| compound | symmetry | case | experimental value | functional | remark | result |
|---|---|---|---|---|---|---|
| Mo-Ru compound MoRu₃ | P6₃/mmc, #194 | - | - | PET-OMat-S (machine-learned potential) | - | volume per atom 14 Å³ per atom |
| Pd2SnGe | Pmn21 | - | - | revPBE | - | DOS near E_F (about ±0.2 eV) 0.251 states/eV per atom |
| Pr2NiAs2 | P63/mmc | - | - | PBE | 4f levels left out | calculated k-mesh bandgap (can be wider than the actual bandgap, values under 0.1 eV given as 0) 0.00 eV |
| Pb-Al compound PbAl | R3̄m, #166 | - | - | PBE | - | DOS near E_F (about ±0.2 eV) 0.474 states/eV per atom; mean Fermi velocity ⟨v_F⟩ 12.34 10⁵ m/s |
| BaGaGeH | P3m1, #156 | (112̄0) biaxial strain, ε = +4.5% | - | PBE | - | calculated bandgap 0.0 eV |
| Co-Ag-Cu compound CoAgCu₂ | C2/m, #12 | (001) biaxial strain, ε = +3% | - | PBE | - | volume per atom 14 Å³ per atom |
| hafnium cobalt nickel silicide (HfCoNi₂Si₄) | Pm, #6 | under an applied pressure of 20 GPa | - | PBEsol | - | volume per atom 12 Å³ per atom |
| strontium titanium tantalum oxide (Sr₂TiTaO₆) | P4/mmm, #123 | - | - | PBE+U | - | volume per atom 13 Å³ per atom |
| Mo₂SSe₃ | P3m1, #156 | - | - | rev-vdW-DF2 | - | a-axis lattice constant 3.268 Å; c-axis lattice parameter 12.85 Å; mass per unit volume 6.443 g/cm3; ⟨d_NN⟩ 2.498 Å; shortest bond length from Mo to its first coordination sphere 2.424 Å; longest Mo bond length in the first coordination shell 2.541 Å |
| B2 MnPd | - | - | MnPd (CuAuI type, P4/mmm): ordered moment = 4.4 μB (for Mn, 298 K, neutron diffraction) | WC | doubtful: the cells may differ in a second way, such as a distortion that only some of them made, so their differences needn't come from the stated change | highest spin moment of any atom 3.780 μB |
| barium lead tin oxide (BaPbSn₂O₆) | P4/mmm, #123 | +3.6% shear deformation between [100] and [001] | - | PBEsol | - | conduction-band effective mass 0.22 m_e |
| In₅P₄As | R3m, #160 | - | - | PET-MAD-S 1.6+D3(BJ) (machine-learned potential) | - | ΔH_f -0.4 eV/atom |
| B2 zirconium cobalt | Pm3̄m, #221 | - | - | revTPSS | - | DOS near E_F (about ±0.2 eV) 0.683 states/eV per atom; mean Fermi velocity ⟨v_F⟩ 4.799 10⁵ m/s; spin polarization around the Fermi energy 60.29 %; highest spin moment of any atom 1.160 μB |
| calcium zinc oxide (Ca₄ZnO₅) | I4/mmm, #139 | - | - | r²SCAN | doubtful | directionally averaged hole effective mass (harmonic mean) 1.101 m_e |
| hafnium titanium silicide (HfTiSi₂) | Pmc2₁, #26 | - | - | PBE | - | a-axis lattice constant 3.719 Å; lattice parameter b 5.145 Å; c-axis lattice parameter 6.754 Å; mass per unit volume 7.260 g/cm3; ⟨d_NN⟩ 2.539 Å; shortest bond length from Ti to its first coordination sphere 2.654 Å |
| NbZr3Si4 | Pmmm | - | - | PBEsol | - | DOS near E_F (about ±0.2 eV) 0.467 states/eV per atom |
| cesium gold bismuth bromide (Cs₂AuBiBr₆) | P4/mmm, #123 | under an applied pressure of 1 GPa | - | r²SCAN | - | calculated bandgap 0.0 eV |
| W-Mo compound WMo | Pmm2, #25 | uniaxially strained by +2.4% along [010], zero transverse strain | - | EAM (force field) | - | strain energy E_s 13.10 meV atom⁻¹; uniaxial tensile stress (negative in compression) 10.86 GPa |
| Ti3Nb | Imm2 | -2% biaxial strain in the (100) plane | - | PBE | - | DOS near E_F (about ±0.2 eV) 1.248 states/eV per atom; mean Fermi velocity ⟨v_F⟩ 2.765 10⁵ m/s; strain energy E_s 12.26 meV atom⁻¹; mean in-plane stress σ_∥ (positive = tensile) -5.300 GPa |
| hafnium tin oxide (HfSnO₄) | Pnc2, #30 | - | - | r²SCAN | - | ΔH_f -2.9 eV/atom |
| zinc-blende gallium(III) antimonide | F4̄3m, #216 | - | Poisson's ratio = 0.248 (isotropic average of measured elastic constants), Knoop hardness = 4.48 GPa (sphalerite, varies by 0.27 GPa with indenter orientation), longitudinal speed of sound = 4.3 km/s, transverse speed of sound = 2.52 km/s, Debye temperature = 266 K (zincblende, 300 K) | LAK | - | ν (Hill average) 0.210; Vickers hardness (empirical model) 5.705 GPa; isotropic aggregate V_P 4.453 km s⁻¹; S-wave velocity of the polycrystalline material 2.700 km s⁻¹; Θ_D (elastic) 283.8 K |
| lithium titanium tungsten fluoride (Li₂TiWF₁₂) | R3̄m, #166 | (0001) biaxial strain, ε = +1.5% | - | LDA | doubtful | conduction-band effective mass 7.47 m_e |
| tantalum vanadium carbide (Ta₃VC₂) | P6₃/mmc, #194 | - | - | MACE-MPA-0 (machine-learned potential) | - | volume per atom 13 Å³ per atom |
| W2SSe3 | P3m1 | +1.5% uniaxial strain along [1-100], other dimensions held | - | GFN1-xTB (tight binding) | - | strain energy E_s 2.331 meV atom⁻¹; uniaxial tensile stress (negative in compression) 2.661 GPa |
| In₄TeSeS₂ | P3m1, #156 | - | - | MACE-MPA-0+D3(BJ) (machine-learned potential) | - | Hill shear modulus 12.17 GPa; Young's modulus (Voigt–Reuss–Hill average) 32.14 GPa; elastic constant C11 60.31 GPa; elastic constant C12 22.02 GPa; elastic constant C13 13.85 GPa; elastic constant C33 50.62 GPa |
| InAsS₂ | P6̄m2, #187 | - | - | PBEsol | - | calculated bandgap 0.0 eV |
| dicesium tin hexaiodide (Cs₂SnI₆) | Fm3̄m, #225 | -0.75% uniaxial strain parallel to [111] | unstrained Cs2SnI6 (Fm-3m): volume = 43.67 Å³/atom (293 K, diffraction) | PET-OMat-S (machine-learned potential) | - | volume per atom 49 Å³ per atom |
| W₂S₃Se | P3m1, #156 | +3% uniaxial strain parallel to [112̄0] | - | PBE | - | directionally averaged hole effective mass (harmonic mean) 0.622 m_e |
| indium aluminum nitride (InAl₂N₃) | Cc, #9 | (001) biaxial strain, ε = -1.5% | - | PBE | - | calculated bandgap 2.3 eV |
| YInGa₄Al₂N₈ | Pm, #6 | uniaxially strained by +2.4% along [100], zero transverse strain | - | PBE0@PBE | - | calculated bandgap 3.1 eV |
| cadmium zinc oxide (Cd₃Zn₅O₈) | Pm, #6 | - | - | PBE | - | ΔH_f -1.2 eV/atom |
| Mg2HgSTe2 | P3m1 | - | - | PBEsol | - | Hill shear modulus 13.22 GPa; Young's modulus (Voigt–Reuss–Hill average) 35.88 GPa; elastic constant C11 64.95 GPa; elastic constant C12 32.50 GPa; elastic constant C13 28.12 GPa |